formula; space group; system; functional; volume [Å³ per atom]; measured
layered hexagonal AlN; -; -1.2% uniaxial strain along [0001]; DFT (PBE); 10; unstrained AlN (P63mc): volume = 10.43 Å³/atom (diffraction)
Ir2PtNiSi4; Pm; -; LAK; 14; -
ψ-Au3In2; -; -; SevenNet-0 (machine-learned potential); 22; -
ZnPb3O4; P4mm, no. 99; +1% uniaxial strain along [100]; r²SCAN+rVV10; 18; -
CrMoC2; R-3m, no. 166; -; DFT (PBE); 10; -
FeMnPtNi; Pmmm; +3% biaxial strain in the (001) plane; MACE-MPA-0 (machine-learned potential); 13; -
Ge2Au2Te5; P3m1, no. 156; P3m1 order with 43% unlike pairs; DFT (PBEsol); 25; -
SnPbSTe; R3m, no. 160; -; DFT-LDA; 28; -
Y2O3; R-3c; -; MACE-MPA-0 (machine-learned potential); 15; Y2O3 (Ia-3): volume = 14.87 Å³/atom (diffraction)
hexagonal Pd2Si; -; -; DFT (PBE); 14; volume = 13.94 Å³/atom (diffraction)
Nb5Se4; I4/m, no. 87; -; DFT (PBEsol); 18; -
WTi3Si4; Pmm2, no. 25; -; DFT (PBEsol); 15; -
Pt3PdGeSi3; Pm; -; PET-MAD-S 1.6 (machine-learned potential); 15; -
CdSeO3; Pnma, no. 62; +2.4% biaxial strain in the (010) plane; DFT (PBEsol); 14; unstrained CdSeO3 (Pnma): volume = 13.43 Å³/atom (298 K, diffraction)
TaSbO5; I4mm, no. 107; -; PET-MAD-S 1.6 (machine-learned potential); 18; -
AgInTe2; P-4m2, no. 115; -; PET-MAD-S 1.6 (machine-learned potential); 34; AgInTe2 (I-42d): volume = 33.02 Å³/atom (diffraction)
Ga2AlAs3; Imm2, no. 44; +3% uniaxial strain along [010]; revPBE; 25; -
GdNiO3; Pnma, no. 62; -; PBE+U; 11; -
4H-ZnS; P63mc; -; Stillinger-Weber (force field); 20; volume = 19.81 Å³/atom (4-layer polytype, diffraction)
RuIr; P-6m2, no. 187; -; rSCAN; 14; -
α-Sr3P2O8; -; -1% uniaxial strain along [11-20]; MACE-MPA-0+D3(BJ) (machine-learned potential); 13; unstrained Sr3P2O8 (R-3m): volume = 12.76 Å³/atom (300 K, diffraction)
c-HfO2; -; -; MACE-MPA-0 (machine-learned potential); 11; volume = 11.15 Å³/atom (diffraction)
TaNbC2; P-6, no. 174; +0.8% biaxial strain in the (0001) plane; r2SCAN meta-GGA; 12; -
ScGaO3; C2/m, no. 12; -; DFT (PBEsol); 12; -
B2 NiMn; -; -; r2SCAN meta-GGA; 12; volume = 13.23 Å³/atom (diffraction)
NbS2; I41/a; -; DFT (PBEsol); 20; -
Bi2P2Se3; R-3m; -; DFT (PBEsol); 23; -
ZrTiN2O; Cm; +1.6% uniaxial strain along [100]; MACE-MPA-0 (machine-learned potential); 11; -
Nb2S5; Cmmm, no. 65; -; PET-MAD-S 1.6 (machine-learned potential); 25; -
MoPtNiAl3; Amm2, no. 38; -2.4% uniaxial strain along [100]; DFT (PBEsol); 14; -
Mo3Ag; P2/m, no. 10; -; DFT-LDA; 15; -
YSc2AlN4; I4/mmm, no. 139; -3.6% uniaxial strain along [001]; DFT (PBE); 12; -